1. titanium boride (TiB) (#62): BEEF-vdW volume 11 Å^3/atom [measured: volume = 10.67 Å³/atom (diffraction)]
2. Nb-Rh compound NbRh2 (#139): TM volume 15 Å^3/atom
3. Zr-Nb-Ir compound Zr3Nb3Ir2 (#25): HISS volume 18 Å^3/atom
4. Cs2PoI6 (#225): r²SCAN+D3(BJ)-ATM volume 46 Å^3/atom [measured: volume = 45.52 Å³/atom (diffraction)]
5. Ru-Sn compound RuSn2 (#140): GGA-PBEsol volume 19 Å^3/atom [measured: volume = 19.37 Å³/atom (diffraction)]
6. rhodium gallium carbide (Rh3GaC) (#221): BLYP volume 14 Å^3/atom
7. Pb2Hg3SeTe4 (#107): MACE-MPA-0 (machine-learned potential) volume 32 Å^3/atom
8. C4N5S3 (#2), -2% uniaxial strain along [010]: r²SCAN+D3(BJ) volume 13 Å^3/atom [measured: unstrained C4N5S3 (P-1): volume = 14.26 Å³/atom (293 K, diffraction)]
9. tantalum molybdenum silicide (TaMoSi) (#189): PET-OMat-S (machine-learned potential) volume 15 Å^3/atom
10. Ta-Ni compound Ta3Ni4 (#139), +2% uniaxial strain along [100]: EAM (force field) volume 13 Å^3/atom
11. GaAsS4 (I-4): HSE volume 25 Å^3/atom
12. barium arsenide (Ba5As3) (#193), +1.5% biaxial strain in the (0001) plane: GGA-PBEsol volume 37 Å^3/atom